First-principles data

We ran GGA-PBEsol on Rb2AuH5 [I4mm] (+3.6% biaxial strain parallel to (001), zero out-of-plane strain) and found that its lowest optical phonon at the zone centre (negative if imaginary) is 55.09 cm⁻¹. We ran HSE on Rh3PtGa2 [P2/m] (+1% biaxial strain in the (001) plane) and found that its volume is 14.0 Å³ per atom. When Ru5Ga [Cmmm] is calculated with HSE, the volume is 13.6 Å³ per atom. We ran GGA-PBEsol on Nb4InB2P [P-6m2] and found that its density of states within about 0.2 eV of the Fermi level is 0.238 states/eV per atom, its shear modulus (Hill average) is 109.4 GPa, its Young's modulus (Hill average) is 272.5 GPa, its elastic constant C11 is 295.7 GPa, its elastic constant C12 is 117.4 GPa and its elastic constant C13 is 117.5 GPa. When FrNa2TaO4 [I-42m] is calculated with HISS (remark: doubtful), the hole mass (harmonic mean over directions) is 1.577 m_e. When MoPt2Cu [Pmmm] is calculated with GGA-PBEsol, the energy of formation is -0.24 eV per atom. We ran GGA-PBEsol on ZrNbSiC [P63mc] and found that its bulk modulus is 189 GPa. When AsPO2F6 [P-1] is calculated with r²SCAN+rVV10, the calculated band gap is 5.80 eV. When LiAgPb2I6 [R3] is calculated with GGA-PBEsol, the bulk modulus is 22 GPa. We ran rVV10 on Nb3SeS8 [C2/m] and found that its energy of formation is -0.77 eV per atom. When WCo3Al2 [P4/mmm] ((001) biaxial strain, ε = -0.75%) is calculated with r²SCAN (remark: without LO-TO splitting), the top optical phonon is 408 cm⁻¹. When HgGa2S2Se2 [C2] (at 2 GPa) is calculated with PET-OMat-S (machine-learned potential), the volume is 24.1 Å³ per atom. We ran MS-PBEl on B20 PdAl (+1.5% shear deformation between [110] and [001]) and found that its calculated band gap is 0.00 eV. We ran TASK on TlK2InCl4 [P2/m] (remark: doubtful) and found that its hole mass (harmonic mean over directions) is 4.768 m_e. We ran HSE06+D3(BJ) on GaSnSe [C2/m] and found that its density of states within about 0.4 eV of the Fermi level is 0.202 states/eV per atom. We ran PBEsol+DMFT on Ti2W3C5 [Amm2] and found that its largest lasting moment of a d shell in the paramagnet is 0.144 μB, its largest instantaneous moment of a d shell is 1.528 μB and its mass enhancement of the quasiparticles is 1.058. We ran HSE on TaPd2 [Cmcm] ((001) biaxial strain, ε = +1.6%) (remark: doubtful) and found that its volume is 16.1 Å³ per atom. Experimentally, unstrained TaPd2 (Immm) has a volume of 15.36 Å³/atom (diffraction). When WV3S6Te2 [P3m1] is calculated with MS0, the calculated band gap is 0.00 eV. When IrPt [R-3m] is calculated with HSE, the calculated band gap is 0.00 eV. We ran GGA-PBEsol on ordered CdBeS1.5Se0.5 [R3m] (-1.5% [1-100] uniaxial strain, lateral dimensions fixed) and found that its energy relative to the unstrained cell is 1.409 meV/atom and its uniaxial stress, positive in tension is -1.530 GPa. When ZnTiGa2 [P4/mmm] (lattice parameters set to MgTiGa2 values) is calculated with GGA-PBEsol, the density of states within about 0.2 eV of the Fermi level is 0.330 states/eV per atom and the mean Fermi velocity is 6.255 10⁵ m/s. We ran optB88-vdW on FrAu2CuSe2 [C2/m] (uniaxial [010] strain of -2%) and found that its calculated band gap is 1.33 eV. When RbKLi2Se2 [P4mm] is calculated with GGA-PBEsol, the lowest optical phonon at the zone centre (negative if imaginary) is 77.71 cm⁻¹, the mean electronic relative permittivity is 4.169, the long-wavelength refractive index (mean over directions) is 2.042 and the birefringence (extraordinary less ordinary index) is -0.054. When CaPbSe2 [P4/mmm] (lattice parameters set to SrPbSe2 values) is calculated with HSEsol, the calculated smallest direct gap is 1.234 eV.